bcc sulfur hexafluoride [Im-3m], at 2 GPa by HSE06+D3 (remark: without LO-TO splitting) → highest-frequency Γ mode without LO–TO splitting 908 cm⁻¹
lanthanum iron aluminum oxide La2FeAlO6 [I4/m], +1.5% biaxial strain in the (001) plane by HSE (remark: not the ground state; without LO-TO splitting) → highest-frequency Γ mode without LO–TO splitting 743 cm⁻¹
ZrAgGa2 [P4/mmm], at 6 GPa by HSE (remark: without LO-TO splitting) → highest-frequency Γ mode without LO–TO splitting 241 cm⁻¹
1T-vanadium disulfide, +1.2% uniaxial strain along [11-20] by r2SCAN+D3(BJ) (remark: without LO-TO splitting) → highest-frequency Γ mode without LO–TO splitting 392 cm⁻¹ [experiment: unstrained VS2 (P-3m1): highest zone-centre phonon = 390 cm⁻¹ (powder, 5 K, far-infrared absorption in a CsI pellet)]
Ta-Pd compound Ta5Pd2 [I4/mmm], +1.6% biaxial strain in the (001) plane by MACE-MPA-0 (machine-learned potential) (remark: without LO-TO splitting) → highest-frequency Γ mode without LO–TO splitting 150 cm⁻¹
Au-Ag-In compound AuAg2In [P4/mmm] by r²SCAN (remark: without LO-TO splitting) → highest-frequency Γ mode without LO–TO splitting 145 cm⁻¹
B7N4P3 [I-4m2], at 4.5 GPa by GGA-PBEsol (remark: without LO-TO splitting) → highest-frequency Γ mode without LO–TO splitting 1073 cm⁻¹
Zr4In2BN [P-3m1] by GGA-PBEsol (remark: without LO-TO splitting) → highest-frequency Γ mode without LO–TO splitting 566 cm⁻¹
niobium rhodium tin antimonide Nb4Rh4Sn3Sb [P-43m], +0.5% biaxial strain in the (111) plane by r²SCAN (remark: without LO-TO splitting) → highest-frequency Γ mode without LO–TO splitting 221 cm⁻¹
oxygen [Cmcm], at 3 GPa by rVV10 (remark: without LO-TO splitting) → highest-frequency Γ mode without LO–TO splitting 1499 cm⁻¹
cubic strontium chloride, -2.4% uniaxial strain along [110] by MACE-MPA-0+D3(BJ) (machine-learned potential) (remark: without LO-TO splitting) → highest-frequency Γ mode without LO–TO splitting 186 cm⁻¹
ordered BeSe0.4Te0.6 [I-4m2], at 3 GPa by r²SCAN (remark: without LO-TO splitting) → highest-frequency Γ mode without LO–TO splitting 585 cm⁻¹
Nb-Ti-Mo compound Nb2TiMo [Fm-3m] by GGA-PBEsol (remark: without LO-TO splitting) → highest-frequency Γ mode without LO–TO splitting 239 cm⁻¹
chalcopyrite copper aluminum ditelluride, +3% biaxial strain in the (100) plane, other dimensions held by MACE-MPA-0+D3(BJ) (machine-learned potential) (remark: without LO-TO splitting) → highest-frequency Γ mode without LO–TO splitting 288 cm⁻¹
ordered Ge0.5Si0.5O2 [Cmmm] by GGA-PBEsol (remark: without LO-TO splitting) → highest-frequency Γ mode without LO–TO splitting 871 cm⁻¹
MgZrIrCo [F-43m] by PET-OMat-S (machine-learned potential) (remark: without LO-TO splitting) → highest-frequency Γ mode without LO–TO splitting 302 cm⁻¹
ordered Si0.5Ge0.5 [Imm2], -2.4% biaxial strain in the (001) plane, other dimensions held by GFN1-xTB (tight binding) (remark: without LO-TO splitting) → highest-frequency Γ mode without LO–TO splitting 422 cm⁻¹ [experiment: Si0.5Ge0.5 (diamond-type random alloy, Fd-3m): highest zone-centre phonon = 490 cm⁻¹ (film, 300 K, Raman scattering)]
ordered Zr0.5Hf0.5N [Pmmn] by GGA-PBEsol (remark: without LO-TO splitting) → highest-frequency Γ mode without LO–TO splitting 535 cm⁻¹
tin telluride [Pnma] by r2SCAN+rVV10 (remark: without LO-TO splitting) → highest-frequency Γ mode without LO–TO splitting 149 cm⁻¹
hafnium oxide Hf4O [Pm-3m] by GGA-PBEsol (remark: without LO-TO splitting) → highest-frequency Γ mode without LO–TO splitting 467 cm⁻¹
silicon tetraiodide [I-42m] by r2SCAN+D3(BJ) (remark: without LO-TO splitting) → highest-frequency Γ mode without LO–TO splitting 387 cm⁻¹
Nb3MoRu2 [P4/mmm] by MACE-MPA-0 (machine-learned potential) (remark: without LO-TO splitting) → highest-frequency Γ mode without LO–TO splitting 223 cm⁻¹
Zr-Sn compound Zr2Sn [Cmmm] by SevenNet-0 (machine-learned potential) (remark: without LO-TO splitting) → highest-frequency Γ mode without LO–TO splitting 144 cm⁻¹
In2AlGaS4 [Cm] by r²SCAN (remark: without LO-TO splitting) → highest-frequency Γ mode without LO–TO splitting 466 cm⁻¹
α-Sn [Fd-3m], +1% biaxial strain in the (110) plane, other dimensions held by PET-OMat-S (machine-learned potential) (remark: without LO-TO splitting) → highest-frequency Γ mode without LO–TO splitting 173 cm⁻¹ [experiment: Sn (alpha-Sn, diamond structure, Fd-3m): highest zone-centre phonon = 197 cm⁻¹ (film, Raman spectroscopy)]
ordered Mg0.5Hg0.5S [P-4m2] by DFT-LDA (remark: without LO-TO splitting) → highest-frequency Γ mode without LO–TO splitting 359 cm⁻¹
CdAlSbS [R3m] by r²SCAN (remark: without LO-TO splitting) → highest-frequency Γ mode without LO–TO splitting 409 cm⁻¹
Nb-W-Mo compound Nb2W3Mo4 [P-3m1], +1% biaxial strain in the (0001) plane, other dimensions held by GGA-PBEsol (remark: without LO-TO splitting) → highest-frequency Γ mode without LO–TO splitting 244 cm⁻¹
dipotassium ditelluride [Pbam], on the lattice of RbTe by r²SCAN (remark: without LO-TO splitting) → highest-frequency Γ mode without LO–TO splitting 157 cm⁻¹
Pt-Au compound PtAu3 [Pm-3m], on the lattice of PtPd3 by HSE12s (remark: without LO-TO splitting) → highest-frequency Γ mode without LO–TO splitting 214 cm⁻¹
zirconium titanium hafnium oxide ZrTi2HfO8 [Cmmm] by GGA-PBEsol (remark: without LO-TO splitting) → highest-frequency Γ mode without LO–TO splitting 792 cm⁻¹
ordered AlAs0.2Sb0.8 [R3m], at 1 GPa by r²SCAN (remark: without LO-TO splitting) → highest-frequency Γ mode without LO–TO splitting 367 cm⁻¹